DFT results

Calculations on ordered FeSn0.25Si0.75 in #146 (+0.5% uniaxial strain along [0001]) with PBE yield a V/N of 12.5 Å³ per atom.

With PBEsol, we obtain for antifluorite potassium selenide (+3% biaxial strain in the (001) plane) a crystallographic density Dx of 2.270 g/cc, an average distance from each atom to its closest neighbor of 3.344 angstrom, a minimum first-shell distance around Se of 3.344 angstrom, a first-shell Se bond distance (max.) of 3.344 angstrom and a strain component in the direction normal to (001) of -1.960 %. In the lab, unstrained K2Se (Fm-3m) shows a density of 2.29 g/cm³.

Calculations on rubidium niobate in #38 (on the lattice of KNbO3) with PBEsol yield a calculated electronic band gap of 1.89 eV.

Calculations on ordered Sr3Si0.5Ge0.5O in #51 (+0.8% biaxial strain in the (001) plane) with PBE yield an elastic strain energy of 0.918 meV per atom and a half-trace of the in-plane stress tensor (compression negative) of 0.723 GPa.

Calculations on an atomically thin sheet of ZrSnP2Cl2 with HSE06 (remark: doubtful) yield an E_vac − E_CBM of 5.05 eV.

With r2SCAN+rVV10, we obtain for TiRuAgAl in #216 (remark: doubtful: it includes the strain energy of another functional's geometry) a formation energy per atom of -0.36 eV/atom.

With LDA, we obtain for 2H-SiC in P63mc (-1.5% uniaxial strain along [0001]) a V/N of 10.0 Å³ per atom. In the lab, unstrained SiC (P63mc) shows a volume of 10.34 Å³/atom (diffraction).

Calculations on LaBiAl2O6 in #125 with PBE yield an E − E(I-42m ordering) of 3.930 meV per atom and a harmonic average of the effective mass of holes over crystal directions of 1.024 m₀.